TaWInC (P6̄m2, hexagonal); DFT-PBEsol; mean atomic volume 15 Å³/atom
Ru₂Ga₃ (I4/mmm, tetragonal); DFT-PBEsol; mean atomic volume 14 Å³/atom
BP (Fmm2); GFN1-xTB (tight binding); mean atomic volume 16 Å³/atom [expt.: BP (F-43m): volume = 11.68 Å³/atom (diffraction)]
NbGeSe (P4/nmm, tetragonal); optPBE-vdW (remark: doubtful: the cells may differ in a second way, such as a distortion that only some of them made, so their differences needn't come from the stated change); mean atomic volume 18 Å³/atom
Mg₂NiO₃ (Immm, orthorhombic); rigid-ion Morse (force field); mean atomic volume 9 Å³/atom
δ-TiN; r²SCAN-L; mean atomic volume 10 Å³/atom [expt.: volume = 9.51 Å³/atom (diffraction)]
GaMoO₄F (P4/nmm, tetragonal); PET-OMat-S (machine-learned potential); mean atomic volume 14 Å³/atom
Ni₉Cu₂Ag (C2/m, monoclinic); DFT-HSE06 (remark: doubtful); mean atomic volume 12 Å³/atom
In₂Ga₂AsP₂Sb (P2, monoclinic); SG4; mean atomic volume 25 Å³/atom
Sr2LaTaO6 (C2/m); SevenNet-0 (machine-learned potential); mean atomic volume 16 Å³/atom
B7PSb6 (I-4m2); SevenNet-0 (machine-learned potential); mean atomic volume 17 Å³/atom
AlMo₅ (Cmmm, orthorhombic); EAM (force field); mean atomic volume 16 Å³/atom
NaMoGa2F6 (Fm-3m); DFT-HSE06; mean atomic volume 16 Å³/atom
Ga4Se3S2 (C2/m); DFT-PBEsol; mean atomic volume 20 Å³/atom
Pb₅Se₄Te (R3̄m, rhombohedral), at 2 GPa; DFT-r2SCAN; mean atomic volume 29 Å³/atom
LaPtSi₃ (I4mm, tetragonal); DFT-r2SCAN; mean atomic volume 18 Å³/atom
BeMgSn₂As₄ (I4̄2m, tetragonal); DFT-HSE06; mean atomic volume 25 Å³/atom
SiSn (P6̄m2, hexagonal); SevenNet-0+D3(BJ) (machine-learned potential); mean atomic volume 27 Å³/atom
Mg3HgTe4 (P-43m); DFT (LDA); mean atomic volume 32 Å³/atom
cubic perovskite RbZnF₃ (Pm3̄m, cubic); AFQMC; mean atomic volume 14 Å³/atom [expt.: RbZnF3 (P63/mmc): volume = 14.50 Å³/atom (diffraction)]
PbMg₃SeTe₃ (Pmm2, orthorhombic); r²SCAN+rVV10; mean atomic volume 35 Å³/atom
Ta₂TiSi₂C₅ (P3m1, trigonal), -1.5% biaxial strain in the (11-20) plane; DFT-r2SCAN; mean atomic volume 12 Å³/atom
Ta₂V₃Fe (R3̄m, rhombohedral); MS-PBEl; mean atomic volume 14 Å³/atom
BaGeF4 (Amm2); DFT-PBEsol; mean atomic volume 18 Å³/atom